Computed values

compound, space group, case, method, remark, maximum zone-center phonon frequency (no LO-TO splitting) [cm^-1], measured
zinc-blende GaSb, -, ε_biax = +3% in the (001) plane, PBEsol, without LO-TO splitting, 212, "GaSb (F-43m): highest zone-centre phonon = 226 cm⁻¹ (by Raman scattering, on a bulk sample)"
Na₂PdBr₃Cl, Amm2, -, PBEsol, without LO-TO splitting, 315, -